crystal & space group & system & method & remark & maximum zone-center phonon frequency (no LO-TO splitting) [1/cm] & expt. \\
\hline
BaSeSO6 & R3, No. 146 & - & HSE06+D3 & without LO-TO splitting & 1263 & - \\
HfMnAu4 & P4/mmm & - & PBEsol & without LO-TO splitting & 185 & - \\
PtAgAs & F-43m, No. 216 & - & PET-OMat-S (machine-learned potential) & without LO-TO splitting & 157 & - \\
ordered BeSe0.4Te0.6 & I-4m2, No. 119 & - & r²SCAN & without LO-TO splitting & 561 & - \\
Mg2SiGeSe6 & R3, No. 146 & - & PET-OMAD-S (machine-learned potential) & without LO-TO splitting & 342 & - \\
ZnHg2Be3Se6 & P3m1, No. 156 & - & SevenNet-l3i5+D3(BJ) (machine-learned potential) & without LO-TO splitting & 565 & - \\
WSSe & P-6m2, No. 187 & - & r2SCAN+D3(BJ) & without LO-TO splitting & 431 & WSSe (Janus 2H-type monolayer, P3m1): highest zone-centre phonon 420 cm⁻¹ (monolayer, 298 K, Raman) \\
Ga2AlAs3 & I-4m2 & +2% biaxial strain in the (001) plane & r²SCAN & without LO-TO splitting & 369 & - \\
InGeSb2 & R-3m, No. 166 & - & r²SCAN & without LO-TO splitting & 135 & - \\
Zn6YSb & P4/mmm, No. 123 & - & MACE-MPA-0 (machine-learned potential) & without LO-TO splitting & 173 & - \\
In2Y2S & R-3m, No. 166 & -1% (0001) biaxial strain & PBEsol & without LO-TO splitting & 332 & - \\
BeLiAs & P6_3mc, No. 186 & - & PBEsol & without LO-TO splitting & 509 & - \\
GeHfO4 & P2_1/c, No. 14 & - & PET-OMAD-S+D3(BJ) (machine-learned potential) & without LO-TO splitting & 800 & - \\
B2PN & I-42d, No. 122 & - & PET-OMAD-S (machine-learned potential) & without LO-TO splitting & 924 & - \\
HgCdS2 & Cm & on the lattice of HgZnS2 & r²SCAN & without LO-TO splitting & 359 & - \\
potassium calcium bromide (KCaBr3) & Cmcm, No. 63 & -1.5% (001) biaxial strain & HSE06 & without LO-TO splitting & 214 & - \\
Ti3Pt2Si & P4/mmm & on the lattice of Ti3Pt2Ga & PET-OMat-S (machine-learned potential) & without LO-TO splitting & 313 & - \\
Al2MgGeN4 & I-42m, No. 121 & - & r²SCAN & without LO-TO splitting & 735 & - \\
GaZnRh2 & P4/mmm, No. 123 & - & BEEF-vdW & without LO-TO splitting & 223 & - \\
PbNiScLi & F-43m, No. 216 & - & r²SCAN & without LO-TO splitting & 383 & - \\
Ba2H3Br & P-3m1, No. 164 & under +1.5% shear between [11-20] and [1-100] & PBEsol & without LO-TO splitting & 903 & - \\
GaInPSb & P2_1/m, No. 11 & same cell size and shape as InAlPSb & r²SCAN & without LO-TO splitting & 320 & - \\
Ir2NiGa & P4/mmm & - & r²SCAN & without LO-TO splitting & 253 & - \\
ordered Cd0.75Hg0.25Se & R3m, No. 160 & - & PBEsol & without LO-TO splitting & 191 & - \\